DFT results

VNbC2 (R-3m) was studied in DFT-PBEsol, where its density equals 7.021 g/cm³, its mean distance to the nearest neighbour equals 2.129 Å, its lattice constant a equals 3.050 Å, its lattice constant c equals 14.78 Å and its mean distance from the V site to its 6 nearest neighbours equals 2.109 Å.
Within SevenNet-l3i5 (machine-learned potential), Pb2ZrTiO6 (P4/mmm) (started as P4/mmm) is found to have a shear modulus (Hill average) of 78.18 GPa, a Young's modulus (Hill average) of 202.2 GPa, an elastic constant C11 of 268.9 GPa, an elastic constant C12 of 126.0 GPa, an elastic constant C13 of 99.25 GPa and an elastic constant C33 of 279.1 GPa. Experiment gives PbZr0.5Ti0.5O3 (alloy) a shear modulus of 30 GPa (ceramic, sample possibly porous).
Within MS2, B27 iron monoboride is found to have a net magnetic moment of 0.59 μB/atom. In the lab, it shows a saturation moment per atom of 0.549 μB (powder, magnetometry).
La2NiSiO6 (P4/mmm) was studied in DFT (LDA) (remark: doubtful), where its largest spin moment on one atom equals 0.452 μB.
Zn2GeSiN4 (Pc) (+1.2% axial strain in the [001] direction) was studied in DFT-PBEsol, where its lattice constant a equals 5.101 Å, its lattice constant b equals 6.304 Å, its lattice constant c equals 5.402 Å, its density equals 5.497 g/cm³, its mean distance to the nearest neighbour equals 1.847 Å and its shortest distance from Si to its first shell of neighbours equals 1.754 Å.
CoPd2Ni (P4/mmm) (+1.5% isotropic strain within the (110) plane) was studied in DFT (LDA), where its density of states within about 0.2 eV of the Fermi level equals 1.638 states/eV per atom, its spin polarisation near the Fermi level equals -79.03 % and its largest spin moment on one atom equals 1.942 μB.
Within DFT-PBEsol, Hf2TiSe6 (P-3m1) ((11-20) plane strained biaxially by +2.4%, remaining dimensions unchanged) is found to have a computed band gap of 0.00 eV.
Within DFT-PBE, purple plague (AuAl2) (Fm-3m) is found to have a lattice constant a of 6.057 Å, a density of 7.499 g/cm³, a mean distance to the nearest neighbour of 2.623 Å, a shortest distance from Al to its first shell of neighbours of 2.623 Å and a longest distance from Al to its first shell of neighbours of 2.623 Å. As measured, it has a = 5.99 Å (C1 (fluorite or antifluorite type)) and a density of 7.5 g/cm³ (C1).
Fe (iron) (Fm-3m) was studied in DFT-PBE (remark: doubtful), where its elastic constant C44 equals 249.5 GPa, its Poisson's ratio (Hill average) equals 0.246, its longitudinal speed of sound in a polycrystal equals 7.655 km/s, its transverse speed of sound in a polycrystal equals 4.440 km/s and its elastic Debye temperature equals 674.2 K. Measurements on Fe (Im-3m) find a longitudinal speed of sound of 5950 m/s, or 5.95 km/s (293 K). Measurements on Fe (bcc, Im-3m) find a Poisson's ratio of 0.293. Measurements on Fe (phase not stated) find a transverse speed of sound of 3240 m/s (Armco iron (commercially pure)). Measurements on Fe (α, bcc) find a Debye temperature of 464 K (calorimetric, low-temperature limit).
Within DFT-PBEsol, LaLuTa2O8 (C2) (-2.4% isotropic strain within the (100) plane) is found to have a lattice constant a of 7.005 Å, a lattice constant b of 10.80 Å, a lattice constant c of 4.954 Å, a density of 9.064 g/cm³, a mean distance to the nearest neighbour of 1.971 Å and a shortest distance from O to its first shell of neighbours of 1.863 Å.
TaSi3C2Ge2 (Cmm2) was studied in DFT-PBE, where its density of states within about 0.2 eV of the Fermi level equals 0.375 states/eV per atom.
AuAg3 (Cmmm) (+3% uniaxial strain along [001], other dimensions held) was studied in DFT-PBE, where its mean distance to the nearest neighbour equals 2.939 Å, its shortest distance from Ag to its first shell of neighbours equals 2.939 Å and its longest distance from Ag to its first shell of neighbours equals 2.995 Å.
rhombohedral Bi (R-3m) (+4.5% shear strain between [0001] and [11-20]) was studied in DFT-PBEsol (remark: doubtful: the average over energy may be far from the value at the Fermi level itself, and can even change the other way), where its density of states within about 0.2 eV of the Fermi level equals 0.095 states/eV per atom.
titanium dioxide-II (Pbcn) (-1.5% axial strain in the [001] direction) was studied in DFT (LDA), where its energy relative to the unstrained cell equals 2.008 meV/atom and its uniaxial stress, positive in tension equals -4.044 GPa.
Within PBE0@PBE, Ga3AlSb4 (Amm2) (+2% uniaxial strain along [010], other dimensions held) is found to have a computed smallest direct gap of 1.479 eV.
CoCuAl (F-43m) was studied in PET-OMat-S (machine-learned potential) (remark: without LO-TO splitting), where its highest zone-center phonon frequency equals 299 cm-1.